First-principles data

CoAl in R-3m, (10-10) surface, 4.6 Å film
functional: DFT (PBE)
net magnetic moment μ: 0.41 μB/atom

NiAs-type CrSb in P63/mmc
functional: DFT (LDA)
net magnetic moment μ: 1.26 μB/atom

ZnVF5 in C2/c
functional: SCAN
net magnetic moment μ: 0.29 μB/atom

MnPSe3 in C2/m, atomically thin sheet, 2 layers
functional: DFT (LDA)
net magnetic moment μ: 0.93 μB/atom

CoPdNi in P3m1, (11-20) surface, 6.5 Å film
functional: DFT (r2SCAN)
net magnetic moment μ: 1.05 μB/atom

CoNi2, (0001) film, about 12 Å thick ({111} on the underlying cubic axes), with Ru for the outermost Ni
functional: DFT (LDA)
net magnetic moment μ: 0.54 μB/atom

CrFe2 in P-3m1
functional: DFT (PBEsol)
net magnetic moment μ: 1.21 μB/atom

Fe2Ni3, film with its surfaces parallel to the (001) planes, about 13 Å thick ({110} on the underlying cubic axes)
functional: DFT (PBEsol)
net magnetic moment μ: 1.50 μB/atom

TiRuO4 in Cmmm
functional: DFT (r2SCAN)
net magnetic moment μ: 0.33 μB/atom

RuFe2Ni in P4/mmm, (110) surface, 6.3 Å film
functional: AM05
net magnetic moment μ: 1.78 μB/atom

YS, (001) film, about 11 Å thick, with Gd for the outermost Y
functional: DFT (PBEsol)
net magnetic moment μ: 1.73 μB/atom

EuZn2P2 in P-3m1
functional: PBE+D3(BJ)+U
net magnetic moment μ: 1.40 μB/atom
experiment: saturation moment per atom = 1.4 μB (trigonal anti-La2O3 (CaAl2Si2) type, single crystal, in a saturating field, magnetisation versus field)

Co2AgCu2 in C2/m
functional: DFT (PBEsol)
net magnetic moment μ: 0.66 μB/atom

Eu3Zn6As4P2 in C2/m
functional: DFT (PBEsol)
net magnetic moment μ: 1.40 μB/atom

MnPd2Li in Fm-3m, (110) surface, 8.5 Å film
functional: PW91
net magnetic moment μ: 1.15 μB/atom

FeB-type MnB in Pnma
functional: DFT (PBE)
net magnetic moment μ: 0.92 μB/atom
experiment: saturation moment per atom = 0.96 μB (extrapolated to 0 K)

thortveitite-type Mn2V2O7, (110) surface, 10.2 Å film
functional: PBE+U
net magnetic moment μ: 0.91 μB/atom

HfCoNiSi2 in I-4m2
functional: DFT (r2SCAN)
net magnetic moment μ: 0.24 μB/atom

MgCuO3 in R-3, (0001) surface, 9.1 Å film
functional: DFT (r2SCAN)
net magnetic moment μ: 0.20 μB/atom

MnSO4 in Cmcm
functional: rSCAN
net magnetic moment μ: 0.83 μB/atom

NaFeAs in P4/nmm, (100) surface, 7.9 Å film
functional: DFT (PBE)
net magnetic moment μ: 0.42 μB/atom

TiAu2 in I4/mmm, (001) surface, 16.9 Å film
functional: AM05
net magnetic moment μ: 0.11 μB/atom

MnCoNi2 in Pmmm
functional: DFT (PBEsol)
remark: not the ground state; doubtful
net magnetic moment μ: 0.64 μB/atom

FeCo, film with its surfaces parallel to the (110) planes, about 10 Å thick, with Mn for the outermost Co
functional: WC
net magnetic moment μ: 2.40 μB/atom

Cu, film with its surfaces parallel to the (0001) planes, about 14 Å thick, with Co for the outermost Cu
functional: DFT (PBE)
net magnetic moment μ: 0.48 μB/atom

ZnMn2Se4 in Fd-3m
functional: PW91
net magnetic moment μ: 1.06 μB/atom

CoNi in P-6m2, (11-20) surface, 4.9 Å film
functional: DFT (r2SCAN)
net magnetic moment μ: 1.36 μB/atom

CeTe, film with its surfaces parallel to the (110) planes, about 8 Å thick, with La for the outermost Ce
functional: DFT (LDA)
net magnetic moment μ: 0.25 μB/atom

MnNiP in Pnma, (010) surface, 3.4 Å film
functional: DFT (PBE)
net magnetic moment μ: 1.16 μB/atom

Fe6CoNiB8 in Pm
functional: r2SCAN+rVV10
net magnetic moment μ: 0.54 μB/atom

CoNi3B2 in Fmm2, (110) surface, 5.4 Å film
functional: DFT (PBE)
net magnetic moment μ: 0.15 μB/atom

CaMnSi in P4/nmm, (100) surface, 3.9 Å film
functional: RPBE
net magnetic moment μ: 1.18 μB/atom